Simulation summary

| Compound | Space group | System | experiment | Method | Remark | Result |
|---|---|---|---|---|---|---|
| rhombohedral Pb3Hg2SSe4 | #160 | - | - | HISS | - | calculated band gap 1.09 eV |
| hexagonal WHf3S8 | #187 | - | - | optB88-vdW | - | volume 21.1 Å³ per atom |
| orthorhombic HgCdZn2Se4 | #25 | - | - | PET-OMat-S (machine-learned potential) | - | shear modulus (Hill average) 19.66 GPa; Young's modulus (Hill average) 51.96 GPa; Poisson's ratio (Hill average) 0.322; longitudinal speed of sound in a polycrystal 3.566 km/s; transverse speed of sound in a polycrystal 1.829 km/s; elastic Debye temperature 203.7 K |
| NiSn2 | Fm-3m | - | - | DFT (PBEsol) | doubtful | density of states within about 0.4 eV of the Fermi level 0.381 states/eV per atom |
| trigonal CV2 | #164 | uniaxially strained by -1.2% along [11-20] | - | DFT-LDA | doubtful | mean Fermi velocity 2.185 10⁵ m/s |
| tetragonal NbPd | #123 | - | - | DFT-LDA | - | elastic Debye temperature 385.1 K |
| orthorhombic Ta3Mo | #71 | - | - | DFT (r2SCAN) | - | phonon-limited resistivity at 300 K 13.6 μΩ cm |
| hexagonal YMo2B6 | #191 | - | - | optB86b-vdW | - | density of states within about 0.2 eV of the Fermi level 0.474 states/eV per atom |
| tetragonal HgSnAs2 | #122 | - | - | vdW-DF3-opt2 | - | volume 29.1 Å³ per atom |
| tetragonal CaPd2PSb | #107 | - | - | DFT (PBEsol) | - | phonon-limited resistivity at 300 K 27.5 μΩ cm |
| trigonal Pd2Ga3 | #164 | - | - | HSE12s | without LO-TO splitting | highest zone-center phonon 216 cm⁻¹ |
| trigonal TeP2O6F2 | #147 | - | - | rVV10 | - | hole mass (harmonic mean over directions) 3.074 m_e; shear modulus (Hill average) 16.15 GPa; Young's modulus (Hill average) 39.66 GPa; elastic constant C11 59.05 GPa; elastic constant C12 7.07 GPa |
| trigonal GaAl5SbAs5 | #156 | -3% isotropic strain within the (0001) plane | - | TPSSh | - | calculated band gap 0.77 eV |
| trigonal Sr2SeH2 | #164 | - | - | DFT (r2SCAN) | - | formation energy -1.31 eV per atom |
| monoclinic Fr2CsHF2 | #12 | - | - | DFT (PBEsol) | - | hole mass (harmonic mean over directions) 7.164 m_e; shear modulus (Hill average) 9.19 GPa; Young's modulus (Hill average) 23.61 GPa; highest zone-centre vibration of the computed cell 672.5 cm⁻¹; energy of mixing from Fr3HF2 and Cs3HF2 in the P-3m1 structure 1.926 meV/atom; Poisson's ratio (Hill average) 0.284 |
| tetragonal LaNiPdAs2 | #119 | +0.5% isotropic strain within the (110) plane | - | DFT (r2SCAN) | without LO-TO splitting | highest zone-center phonon 223 cm⁻¹ |
| triclinic AuInTe2 | #1 | - | - | DFT (r2SCAN) | - | calculated band gap 1.16 eV |
| C15 NbCr2 | #227 | uniaxially strained by -0.8% along [001] | - | HISS+SOC | - | density of states within about 0.2 eV of the Fermi level 0.559 states/eV per atom; energy relative to the unstrained cell -0.167 meV/atom; uniaxial stress, positive in tension 0.790 GPa |
| trigonal RbAg3Te2 | #164 | +1.6% isotropic strain within the (0001) plane | - | DFT (r2SCAN) | - | static dielectric constant 7.0 |
| tetragonal In2Ga3P5 | #119 | - | - | DFT (r2SCAN) | - | density 4.410 g/cm³; mean distance to the nearest neighbour 2.412 Å; lattice constant a 3.973 Å; lattice constant c 28.33 Å; mean distance from the P site to its 4 nearest neighbours 2.442 Å |
| Zr4TiCu | P4/mmm | - | - | DFT (PBEsol) | - | formation energy -0.03 eV per atom |
| monoclinic BaMnSO | #11 | -1% isotropic strain within the (010) plane | - | r2SCAN+rVV10 | - | largest spin moment on one atom 3.844 μB; energy relative to the unstrained cell 2.061 meV/atom; mean in-plane stress, positive in tension -1.716 GPa |
| rhombohedral Li4AgCl5 | #166 | - | - | hybrid DFT (HSE06) | - | bulk modulus 34 GPa |
| orthorhombic LaYO3 | Pnma | - | - | mBEEF | - | calculated smallest direct gap 4.887 eV |
| trigonal SrBeAsH | #156 | - | - | PBEsol+D3(BJ) | - | hole mass (harmonic mean over directions) 0.577 m_e |
| monoclinic Al3InSi2S2 | #5 | - | - | PET-MAD-S 1.6 (machine-learned potential) | - | shear modulus (Hill average) 29.65 GPa; Young's modulus (Hill average) 77.23 GPa; highest zone-centre vibration of the computed cell 471.9 cm⁻¹; energy of mixing from Al2SiS and In2SiS in the I-42d structure 1.298 meV/atom; Poisson's ratio (Hill average) 0.302; longitudinal speed of sound in a polycrystal 6.036 km/s |
| TiSi | P4/mmm | - | - | rev-vdW-DF2 | - | density of states within about 0.2 eV of the Fermi level 0.505 states/eV per atom; mean Fermi velocity 4.959 10⁵ m/s |
| monoclinic Mg2TaO3 | #12 | - | - | optB88-vdW | - | density of states within about 0.4 eV of the Fermi level 0.313 states/eV per atom |
| Au5Pb | R32 | - | - | DFT (PBEsol) | - | calculated band gap 0.00 eV |
| tetragonal Mg2WRh3 | #123 | - | - | DFT (PBEsol) | - | volume 14.6 Å³ per atom |
| hexagonal lithium peroxide | #194 | - | highest zone-centre phonon = 790 cm⁻¹ (powder, Raman) | DFT (r2SCAN) | without LO-TO splitting | highest zone-center phonon 836 cm⁻¹ |
| orthorhombic InAl4Sb5 | #44 | - | - | DFT (PBEsol) | doubtful | mean electronic relative permittivity 12.79; mean lattice thermal conductivity at 300 K 15.21 W/(m K); mean lattice thermal conductivity at 300 K with a single isotope of each element 15.34 W/(m K); long-wavelength refractive index (mean over directions) 3.577 |